Within r²SCAN, the (30-31) facet of CrV<sub>3</sub>N<sub>4</sub> (P-6m2, No. 187) (no spin) is found to have a surface energy of 3.05 J/m².
Cu<sub>3</sub>GaAl<sub>2</sub>O<sub>6</sub> (P-3m1, No. 164) was studied in DD-RSH-CAM with spin-orbit coupling, where its calculated band gap equals 3.81 eV.
Within Boltzmann equation in r²SCAN, CdSb<sub>2</sub> (Pna2<sub>1</sub>, No. 33) (temperature: 300) is found to have a mean lattice thermal conductivity at 300 K by the Boltzmann equation in r2SCAN of 3.24 W/(m K), a lattice thermal conductivity in its worst direction at 300 K by the Boltzmann equation in r2SCAN of 3.00 W/(m K), a ratio of the best direction's lattice thermal conductivity to the worst's at 300 K by the Boltzmann equation in r2SCAN of 1.18, a mean width of the phonons, as a share of their frequency, at 300 K by the Boltzmann equation in r2SCAN of 1.89 % and a share of the lattice thermal conductivity that is tunnelling between modes at 300 K by the Boltzmann equation in r2SCAN of 1.88 %.
The (103) facet of Pd<sub>7</sub>Zn<sub>3</sub> (P4/mmm, No. 123) was studied in LDA, where its surface energy equals 1.96 J/m².
Within r²SCAN, HfTiPt<sub>4</sub>Zn<sub>2</sub> (P4/mmm, No. 123) is found to have a magnetic moment of 0.00 μB per atom.
The (11-20) facet of SbAsSe<sub>3</sub> (R3m, No. 160) was studied in r²SCAN+rVV10, where its surface energy equals 0.41 J/m².
La4PtGa12 (Im-3m) was studied in isotropic Eliashberg theory in r²SCAN, where its superconducting temperature by isotropic Eliashberg theory equals 0.2 K.
Within r²SCAN, the (001) facet of PrOs<sub>2</sub>Si<sub>2</sub> (I4/mmm, No. 139) is found to have a work function of 2.13 eV.
Within r²SCAN, SrCrRhO4 (Pnma) is found to have a bulk modulus of 187 GPa.
The (110) facet of Tl<sub>2</sub>MgSnTe<sub>4</sub> (I-42m, No. 121) was studied in r²SCAN+rVV10, where its surface energy equals 0.30 J/m².
Within r²SCAN+rVV10, BeGaAsTe (Pmn2<sub>1</sub>, No. 31) is found to have a lowest optical vibration at Γ of 38 cm⁻¹, a highest vibration at Γ, with the longitudinal shift of 520 cm⁻¹ and a largest principal static permittivity of 11.6.
LiCu2 (Fd-3m) was studied in r²SCAN, where its formation energy equals -0.04 eV per atom.
Within HSE, TmTh<sub>2</sub>Pt<sub>2</sub>AgSn<sub>3</sub> (Imm2, No. 44) (remark: 4f levels left out) is found to have a calculated least direct gap of 0.94 eV and a calculated band gap with spin-orbit coupling of 0.36 eV.
Ga<sub>7</sub>AlSb<sub>4</sub>As<sub>4</sub> (Pm, No. 6) was studied in G0W0 from r²SCAN, where its complexity factor of the holes by G0W0 equals 1.3, its hole mass by G0W0, in the lightest direction equals 0.10 mₑ, its hole mass by G0W0, in the heaviest direction equals 1.18 mₑ, its assured complexity factor of the holes by G0W0 equals 1.3 and its assured density-of-states mass of the holes by G0W0 equals 0.27 mₑ.
Within HSE, Hf4O5N2 (I4cm) is found to have a calculated least direct gap of 4.13 eV.
Within G0W0 from r²SCAN, with spin-orbit coupling where it matters, at 300 K, AlGeO<sub>3</sub> (C2/m, No. 12) is found to have a density-of-states mass of the holes by G0W0 of 2.57 mₑ.
Measurements on RbScS2 (R-3m) find a volume of 23.98 Å³/atom (293 K, diffraction). RbScS<sub>2</sub> (P6<sub>3</sub>/mmc, No. 194) was studied in r²SCAN+rVV10, where its volume equals 23.9 Å³ per atom.
CsLiBe2I3BrCl2 (P1) was studied in G0W0 from r²SCAN, where its least direct gap by G0W0 from r2SCAN equals 7.01 eV and its excess of the least direct gap over the band gap by G0W0 from r2SCAN equals 0.08 eV.
Cu<sub>2</sub>HgO<sub>2</sub> (P4<sub>1</sub>2<sub>1</sub>2, No. 92) (temperature: 300) was studied in Boltzmann equation in PET-MAD, on a structure that the potential relaxed and DFT didn't, where its mean lattice thermal conductivity at 300 K by the Boltzmann equation in a learned potential equals 1.72 W/(m K), its lattice thermal conductivity in its best direction at 300 K by the Boltzmann equation in a learned potential equals 2.36 W/(m K), its lattice thermal conductivity in its worst direction at 300 K by the Boltzmann equation in a learned potential equals 1.40 W/(m K), its ratio of the best direction's lattice thermal conductivity to the worst's at 300 K by the Boltzmann equation in a learned potential equals 1.68, its mean lattice thermal conductivity with one isotope of each element at 300 K by the Boltzmann equation in a learned potential equals 1.73 W/(m K) and its mean width of the phonons, as a share of their frequency, at 300 K by the Boltzmann equation in a learned potential equals 3.07 %.
When PdSe2 (distorted pyrite-type orthorhombic, Pbca) is measured, the density is 6.77 g/cm³. PdSe<sub>2</sub> (Pnnm, No. 58) was studied in r²SCAN, where its density equals 6.25 g/cm³, its energy above competing phases equals 49 meV/atom and its cohesive energy equals 3.33 eV/atom.
DyHg7 (I4/mmm) was studied in Meep, on r²SCAN, where its contrast of the mask's dense lines equals 95.8 % and its mask's difference in best focus between two pitches equals 17.0 nm.
As measured, FeN (P63/mmc) has a bulk modulus of 185 GPa (single crystal, single-crystal synchrotron XRD in a diamond anvil cell). Within r²SCAN, rock-salt FeN is found to have a bulk modulus of 223 GPa.
CsZn2GaSiAs2S2 (P3m1) (temperature: 300) was studied in Boltzmann equation in PET-MAD, on a structure that the potential relaxed and DFT didn't, where its share of the lattice thermal conductivity that is tunnelling between modes at 300 K by the Boltzmann equation in a learned potential equals 1.58 %, its share of the heat-carrying phonons' scattering that is by four-phonon collisions at 300 K by the Boltzmann equation in a learned potential equals 7.7 %, its free path beyond which half of the heat is carried at 300 K by the Boltzmann equation in a learned potential equals 28.4 nm, its lattice thermal conductivity along a at 300 K by the Boltzmann equation in a learned potential equals 7.03 W/(m K), its lattice thermal conductivity along b at 300 K by the Boltzmann equation in a learned potential equals 7.03 W/(m K) and its lattice thermal conductivity along c at 300 K by the Boltzmann equation in a learned potential equals 2.57 W/(m K).
Ca<sub>4</sub>Cu<sub>5</sub>O<sub>10</sub> (Cmme, No. 67) was studied in harmonic phonons (r²SCAN+U, with PBEsol+U's Born charges), where its lowest optical phonon at Γ (negative if imaginary) by r2SCAN+U equals 46 cm⁻¹, its mean phonon frequency by r2SCAN+U equals 329 cm⁻¹, its zero-point energy by r2SCAN+U equals 61.2 meV per atom, its top of the phonon spectrum by r2SCAN+U equals 687 cm⁻¹, its root-mean-square displacement of Ca along one axis at 0 K by r2SCAN+U equals 0.0485 Å and its mean force constant of Ca by r2SCAN+U equals 130 N/m.